First-principles data

formula  space group  case  theory  result  expt.
K2PtC6N6  P-31m  -  GGA-PBEsol  hole mass (harmonic mean over directions) 4.272 m_e; shear modulus (Hill average) 5.64 GPa; Young's modulus (Hill average) 15.11 GPa; elastic constant C11 19.61 GPa; elastic constant C12 11.77 GPa  -
antiperovskite Sr$_3$GeO  Pnma, No. 62  +1.2% uniaxial strain along [010]  r2SCAN meta-GGA  lattice constant a 7.153 Å; lattice constant b 10.25 Å; lattice constant c 7.119 Å; density 4.475 g/cm³; mean distance to the nearest neighbour 2.696 Å; shortest distance from Sr to its first shell of neighbours 2.563 Å  Sr3GeO (Pnma): a = 7.15, b = 10.1, c = 7.13 Å (X-ray diffraction, on the paper's own axes)